Calculated properties

At the SOGGA11-X level, HfCa$_6$S$_8$ (Fm-3m, no. 225) (+3% uniaxial strain along [111], other dimensions held) shows a calculated smallest valence-to-conduction band gap at the same k-point of 5.116 eV.
According to HSE06 hybrid DFT, VNbIn$_2$O$_8$ (P2, no. 3) has a calculated smallest valence-to-conduction band gap at the same k-point of 3.559 eV.
According to DD-PBE0, Mg$_3$Sb$_2$O$_8$ (Cmce, no. 64) has a calculated smallest valence-to-conduction band gap at the same k-point of 4.337 eV.
According to HSE06 hybrid DFT, CdPb$_4$S$_2$Se$_3$ (R3m, no. 160) (at 4 GPa) has a calculated smallest valence-to-conduction band gap at the same k-point of 0.750 eV.
According to HSE06 hybrid DFT, BiMg$_2$KCsSb (Aem2, no. 39) (on the lattice of RbKMg2BiSb) has a calculated smallest valence-to-conduction band gap at the same k-point of 1.527 eV.
At the GGA-PBEsol level, Zr$_3$HfLi$_2$N$_6$ (Cm, no. 8) (at 4 GPa) shows a calculated smallest valence-to-conduction band gap at the same k-point of 1.788 eV.
According to PBEsol+D3(BJ), C22H8S6 (P-1) (at 1 GPa) has a calculated smallest valence-to-conduction band gap at the same k-point of 0.999 eV.
At the HSE06 hybrid DFT level, potassium uranate (I4/mmm, no. 139) (+2% biaxial strain in the (100) plane) shows a calculated smallest valence-to-conduction band gap at the same k-point of 4.077 eV.
At the HSE06+D3(BJ) level, Ga$_2$In$_2$Te$_3$S$_3$ (Cm, no. 8) shows a calculated smallest valence-to-conduction band gap at the same k-point of 0.976 eV.
At the MN12-SX level, 2H-CuAlO2 (P63/mmc) (+6.75% shear strain between [1-100] and [0001]) shows a calculated smallest valence-to-conduction band gap at the same k-point of 4.082 eV.
At the TPSS level, Al$_5$In$_2$P$_4$As$_3$ (R3m, no. 160) shows a calculated smallest valence-to-conduction band gap at the same k-point of 1.335 eV.
Experimentally, Lu2Si2O7 (C2/m) at ambient pressure has an optical gap of 7.15 eV (10 K, exciton peak in synchrotron VUV luminescence excitation). At the HSE06 hybrid DFT level, Lu2Si2O7 (C2/m) (at 3 GPa) shows a calculated smallest valence-to-conduction band gap at the same k-point of 6.578 eV and a harmonic average of the effective mass of holes over crystal directions of 2.444 m₀.
At the HSE06 hybrid DFT level, LuSbO$_4$ (I4$_1$/amd, no. 141) shows a calculated smallest valence-to-conduction band gap at the same k-point of 4.193 eV and a median optical transition energy of 10.78 eV.
At the HSE06 hybrid DFT level, Mg$_2$BaP$_2$O$_8$ (P-3, no. 147) (-3% biaxial strain in the (0001) plane) shows a calculated smallest valence-to-conduction band gap at the same k-point of 6.806 eV, a ΔE vs. the undeformed cell of 10.84 meV/atom and an average of the two in-plane principal stresses (tension taken as positive) of -3.628 GPa.
At the evGW0@PBEsol level, HfGeN2O (Cc) (-1% biaxial strain in the (001) plane) shows a calculated smallest valence-to-conduction band gap at the same k-point of 5.046 eV.
According to GGA-PBEsol, Zr$_2$SnSrO$_6$ (R3, no. 146) (at 4 GPa) has a calculated smallest valence-to-conduction band gap at the same k-point of 2.890 eV.
At the r²SCAN+rVV10 level, C$_6$H$_{12}$ (P2$_1$/c, no. 14) (at 1 GPa) shows a calculated smallest valence-to-conduction band gap at the same k-point of 7.354 eV.
According to SCAN, dimorphite (tetraarsenic trisulfide) (Pnma, no. 62) (+1% biaxial strain in the (001) plane) has a calculated smallest valence-to-conduction band gap at the same k-point of 2.344 eV.
According to DFT-LDA, C$_6$H$_{14}$P$_4$O$_4$Te$_2$ (P-1, no. 2) has a calculated smallest valence-to-conduction band gap at the same k-point of 0.612 eV.
At the GGA-PBEsol level, cadmium aluminate (P2$_1$/m, no. 11) (-2% biaxial strain in the (001) plane) shows a calculated smallest valence-to-conduction band gap at the same k-point of 2.415 eV.
According to GGA-PBEsol, HgCd$_3$S$_4$ (R3m, no. 160) (+3% biaxial strain in the (11-20) plane) has a calculated smallest valence-to-conduction band gap at the same k-point of 0.236 eV.
At the HSE06 hybrid DFT level, Sr$_2$Ba$_2$Mg$_2$P$_2$BiSb (Cm, no. 8) shows a calculated smallest valence-to-conduction band gap at the same k-point of 1.030 eV and a harmonic average of the effective mass of holes over crystal directions of 0.383 m₀.
At the GW (G0W0@PBE) level, Ge$_3$Cl$_8$ (F-43c, no. 219) (at 4 GPa) shows a calculated smallest valence-to-conduction band gap at the same k-point of 6.047 eV.
At the DD-r²SCANH level, Al$_2$PAs (Pmn2$_1$, no. 31) (+1.2% uniaxial strain along [010]) shows a calculated smallest valence-to-conduction band gap at the same k-point of 2.578 eV.
At the N12 level, AgCuSc$_2$O$_4$ (C2/m, no. 12) (at 3 GPa) shows a calculated smallest valence-to-conduction band gap at the same k-point of 2.535 eV.
At the B1WC level, MgPb3S2Se2 (R-3m) shows a calculated smallest valence-to-conduction band gap at the same k-point of 1.150 eV.
At the TASK level, Pb$_2$STe (R3m, no. 160) (+1% biaxial strain in the (0001) plane) shows a calculated smallest valence-to-conduction band gap at the same k-point of 1.489 eV.
At the DD-RSH-CAM level, Ba2SrI6 (P-62m) (+1.6% uniaxial strain along [11-20], other dimensions held) shows a calculated smallest valence-to-conduction band gap at the same k-point of 4.476 eV.
At the r²SCAN50 level, thortveitite-type scandium pyrogermanate (C2/m, no. 12) (at 12 GPa) shows a calculated smallest valence-to-conduction band gap at the same k-point of 10.12 eV and a median optical transition energy of 15.13 eV.
At the HSE06 hybrid DFT level, Cu$_4$Cl$_2$IBr (I-4, no. 82) shows a calculated smallest valence-to-conduction band gap at the same k-point of 2.340 eV and a harmonic average of the effective mass of holes over crystal directions of 0.823 m₀.
At the HSE06 hybrid DFT level, TlC$_4$O$_2$F$_2$ (P-1, no. 2) (+0.75% uniaxial strain along [010]) (remark: doubtful: it relaxed to a cell whose proportions differ from the given one's by over 8%) shows a calculated smallest valence-to-conduction band gap at the same k-point of 4.592 eV, a ΔE vs. the undeformed cell of 0.044 meV/atom and a σ$_{uniaxial}$ (tensile > 0) of 0.005 GPa.
According to HSE06+D3(BJ), NS$_2$ (P4$_2$nm, no. 102) (at 8 GPa) has a calculated smallest valence-to-conduction band gap at the same k-point of 1.701 eV.